When CdS (F-43m) is measured, the volume is 24.81 Å³/atom (diffraction). LDA gives zinc-blende CdS (F-43m) a volume of 24.2 Å³/atom.
HSE06@PBE predicts that Cs2PbSnBr6 (P4/mmm) has a calculated lowest direct bandgap of 1.672 eV.
PBE gives HfGeO4 (Cmmm) (lattice parameters set to HfSnO4 values) a calculated lowest direct bandgap of 0.646 eV.
SCAN gives WAs (P63mc) (remark: doubtful) a Fermi-surface average of vF of 3.556 10⁵ m/s.
r²SCAN predicts that In3ScGa2N6 (C2) has a volume of 11.5 Å³/atom.
SevenNet-0 (machine-learned potential) predicts that Al2ScYN4 (P2/m) has an E_f of -1.38 eV per atom.
Measurements on BaSrTi2O6 (alloy, Pm-3m) find a smallest direct gap of 3.96 eV (film, optical transmittance). WC gives BaSrTi2O6 (Amm2) a calculated lowest direct bandgap of 2.025 eV.
HSE06 gives Hg3Pb3Se2Te4 (P3m1) a calculated band gap of 0.88 eV.
In experiments on WNiSr2O6 (tetragonal double perovskite, I4/m), the density is 6.97 g/cm³ (powder, nanostructure, 292 K, X-ray density, nanocrystalline, 49 nm crystallites, XRD Rietveld refinement). PBEsol gives cubic WNiSr2O6 (ε_biax = -1.6% in the (111) plane) a cell length a of 7.793 Å, a ρ of 7.216 g/cc, an average distance from each atom to its closest neighbor of 2.080 Å, a shortest Sr–neighbor distance in the first coordination shell of 2.728 Å, a first-shell Sr bond distance (max.) of 2.785 Å and an out-of-plane strain normal to (111) of 1.365 %.
PBEsol predicts that MnCo3 (Pm-3m) (ε_biax = -0.5% in the (001) plane) (remark: doubtful) has a volume of 10.0 Å³/atom.
LDA (VWN) predicts that BiSbSe3 (P2_1/m) has a calculated band gap of 0.00 eV.
PBEsol gives TaPO (C2/m) a ρ of 6.637 g/cc, an average distance from each atom to its closest neighbor of 2.071 Å, a cell length a of 17.35 Å, a b lattice parameter of 3.829 Å, a length of lattice vector c of 7.410 Å and a conventional unit cell angle β of 112.1 °.
PBE predicts that ordered Sn0.1Si0.4Ge0.5 (R3m) (+2% (11-20) biaxial strain, out-of-plane dimension fixed) has a strain energy per atom of 8.723 meV/atom and a direction-averaged in-plane stress σip (positive for tension) of 2.927 GPa.
LDA predicts that ordered ZnGe0.25Si0.75N2 (P-4) (ε_biax = +0.8% in the (110) plane) has a volume of 10.4 Å³/atom.
PET-OMat-S (machine-learned potential) gives ordered Sn0.5Si0.5P (P3m1) a volume of 28.1 Å³/atom.
MEAM (force field) predicts that Ni2CoMn (R3m) has a min. optical phonon freq. at Γ (imag. as negative) of 57.97 cm^-1.
PET-OMat-S (machine-learned potential) gives PtRu11 (Pmm2) (uniaxially strained by -0.75% along [100]) a volume of 13.8 Å³/atom.
LDA gives Al2Ni3Mn (P4/mmm) (uniaxially strained by -2.25% along [100]) a net magnetic moment μ of 0.67 μB per atom.
PET-MAD-S 1.6 (machine-learned potential) predicts that MoTaHfC3 (P-3m1) (uniaxially strained by -1.5% along [11-20]) has a strain energy per atom of 2.529 meV/atom and an axial stress under uniaxial loading (tensile positive) of -4.823 GPa.
rSCAN gives WC-type MoN (P-6m2) a density of states within about 0.2 eV of the Fermi energy of 0.533 states/eV per atom and a Fermi-surface average of vF of 6.452 10⁵ m/s.
PBEsol predicts that Al2NiCo (Pmn2_1) has a volume of 12.4 Å³/atom.
MACE-MPA-0 (machine-learned potential) predicts that NbV (Cmmm) (-1.2% biaxial strain in the (010) plane) (remark: without LO-TO splitting) has an ω_max(Γ) of 201 cm^-1.
PBEsol gives Na2HOI (Pnma) a calculated band gap of 3.35 eV.
PBE predicts that ordered Zr0.25Ti0.75O2 (C222) (ε_biax = +2.4% in the (010) plane) has a strain energy per atom of 11.07 meV/atom and a direction-averaged in-plane stress σip (positive for tension) of 5.990 GPa.